PET-OMat-S (machine-learned potential) predicts that the lanthanum cobalt copper oxide La2CoCuO6 (R-3) has a bulk modulus of 144 GPa. PBEsol gives intermetallic Mg4Ta2Pd3Ir3 (P4/mmm) a lowest optical phonon at the zone centre (negative if imaginary) of 78.34 cm⁻¹. r2SCAN+D4 gives the beryllium zinc selenide Be2Zn3Se5 (R3m) a volume of 20 Å³/atom. HSE06 predicts that the yttrium zirconium tantalum oxide YZrTaO6 (P-31c) has a calculated smallest direct gap of 5.687 eV. PBEsol gives intermetallic CoIr2Zn (P4mm) a density of states within about 0.2 eV of the Fermi level of 0.909 states/eV per atom, a mean Fermi velocity of 3.243 10⁵ m/s, a spin polarisation near the Fermi level of -0.44 %, a largest spin moment on one atom of 1.049 μB, a magnetocrystalline anisotropy (positive for an easy axis) of 0.291 meV/atom and a magnetocrystalline anisotropy per volume (positive for an easy axis) of 3.603 MJ/m³. PBEsol predicts that intermetallic CoRuAg16 (C2/m) (remark: doubtful) has a volume of 16 Å³/atom. r2SCAN predicts that AgPbSeF (P4/nmm) has a lattice constant a of 4.127 Å, a lattice constant c of 9.520 Å, a density of 8.459 g/cm³ and a mean distance to the nearest neighbour of 2.665 Å. PBEsol predicts that CoPdAu2Sn4 (C2/m) (-1.6% biaxial strain in the (100) plane) has a volume of 20 Å³/atom. r2SCAN predicts that SrHOI (C2/m) (remark: doubtful) has a hole mass (harmonic mean over directions) of 1.290 m_e. DSH gives C18H8N4O2 (P21/c) (at 1 GPa) a calculated smallest direct gap of 2.977 eV. HSE06 predicts that the tantalum chromium aluminum carbide TaCr2AlC2 (P63/mmc) has a transverse speed of sound in a polycrystal of 4.021 km/s and an elastic Debye temperature of 576.1 K. r2SCAN predicts that MgHgZn2S4 (I-42m) has a volume of 22 Å³/atom. vdW-DF3-opt2 predicts that BiOF (R-3m) has a volume of 15 Å³/atom. When BiOF (P4/nmm) is measured, the volume is 14.66 Å³/atom (diffraction). r2SCAN+rVV10 predicts that intermetallic Fe3Ni (Cmmm) has a density of states within about 0.2 eV of the Fermi level of 0.742 states/eV per atom, a mean Fermi velocity of 3.898 10⁵ m/s, a spin polarisation near the Fermi level of -64.49 % and a largest spin moment on one atom of 2.792 μB. SevenNet-0 (machine-learned potential) predicts that ZnCu7 (Fm-3m) has a shear modulus (Hill average) of 33.57 GPa, a Young's modulus (Hill average) of 93.20 GPa, an elastic constant C11 of 164.3 GPa, an elastic constant C12 of 125.7 GPa, an elastic constant C44 of 48.66 GPa and a Poisson's ratio (Hill average) of 0.388. r2SCAN+SOC predicts that Zr2VAl3 (R-3m) (spins ferromagnetic) has a density of states within about 0.4 eV of the Fermi level of 0.737 states/eV per atom, a largest spin moment on one atom of 1.126 μB and a largest orbital moment on one atom, in size of 0.036 μB.